Simulation summary

r2SCAN+rVV10 gives the (110) surface of Ti5Te4 in I4/m an electron work function of 3.82 eV.
r2SCAN+rVV10 gives MnRh2Te4 in C2/m, No. 12 an average volume per atom of 24.1 Å³/atom.
r2SCAN meta-GGA gives SmNiAs in P-6m2, No. 187 a formation energy per atom of -1.16 eV atom⁻¹.
a hydrogen-like model (on r2SCAN+rVV10's band mass) gives a substitutional Hf impurity at the Bi site (Hf_Bi) in Bi4As2Se3 in P-3m1, No. 164 (remark: a hydrogen-like estimate) a HSE06 donor charge transition level below the conduction band minimum of 0.00 eV and a min(ET − EV, EC − ET) for the deepest defect level in HSE06 of 0.00 eV.
r2SCAN+rVV10 gives SrGeSe2 in Pmc21 a density of 5.12 g/cc, an energy relative to competing phases of 42 meV atom⁻¹ and a cohesive energy per atom of 4.15 eV atom⁻¹.
r2SCAN meta-GGA gives PtZn2Al in F-43m, No. 216 an average volume per atom of 14.2 Å³/atom.
Measurements on CaWO4 (I41/a) find a volume of 13.03 Å³/atom (diffraction). r2SCAN meta-GGA predicts that CaWO4 in P2/c has an average volume per atom of 12.7 Å³/atom.
Experimentally, BeO (P63mc) has a band gap of 10.6 eV (wurtzite). HSE06 hybrid DFT predicts that wurtzite BeO has a computed band gap of 9.64 eV.